First-principles data

DFT-r2SCAN gives Na2BeGeAs2 [P3m1] a CBM effective mass of 0.36 m_e.
B3LYP gives Ba2LaRuO6 [R-3] a computed E_gap of 2.39 eV.
vdW-DF gives Zn3Mn3Se2Te4 [P3m1] a net spin moment of 1.23 μ_B/atom.
PET-OMAD-S (machine-learned potential) gives Y2SnTe4 [P-1] (P-1 ordered phase) a cell volume per atom of 33.3 Å³/atom.
DFT-PBEsol predicts that Ta4VPd [Amm2] (uniaxially strained by +3% along [100]) has a cell volume per atom of 16.4 Å³/atom.
LDA+U gives IrSi4O10 [P4/ncc] (remark: doubtful) a CBM effective mass of 4.36 m_e.
DFT-PBEsol predicts that La2Cu2PbSn [P-6m2] (-1.6% biaxial strain in the (0001) plane) has a cell volume per atom of 24.1 Å³/atom.
MACE-MPA-0 (machine-learned potential) predicts that Si3CGe2 [P-4m2] (remark: doubtful: it relaxed to a cell whose proportions differ from the given one's by over 8%) has a cell volume per atom of 17.2 Å³/atom.
DFT (LDA) gives Y6FeBi2 [P-62m] a cell volume per atom of 25.8 Å³/atom.
r²SCANh predicts that Ba2MgS2Br2 [I4/mmm] (+3.6% biaxial strain in the (001) plane) has a computed E_gap of 3.83 eV.
HSE06+D3(BJ) predicts that RnF3 [P2_1/c] (remark: doubtful: it includes the strain energy of another functional's geometry) has a ΔEf of -0.86 eV atom⁻¹.
DFT-r2SCAN predicts that Bi2SbAsS6Se2 [P1] (with the lattice vectors of In2SbAsS6Se2) (remark: doubtful) has a CBM effective mass of 1.22 m_e.
SOGGA gives Ba2AlBiO6 [Fm-3m] a ΔEf of -2.31 eV atom⁻¹.
DFT-r2SCAN gives Sc2TaC2 [C2/c] a ΔEf of -0.78 eV atom⁻¹.
DFT-HSE06 predicts that CsSbSeTe [R3m] has a cell volume per atom of 35.8 Å³/atom.
Experimentally, TeO3 (R-3c) has a = 4.901, c = 13.03 Å (powder X-ray diffraction) and a density of 5.08 g/cm³ (288 to 298 K). DFT-HSE06 gives TeO3 [R-3c] a cell parameter a of 4.959 Å, a cell length c of 13.01 Å, a mass density of 6.317 g cm⁻³, an avg. NN distance rNN of 1.905 Å, a shortest Te–neighbor distance in the first coordination shell of 1.905 Å and a d_max from Te to its first coordination shell of 1.905 Å.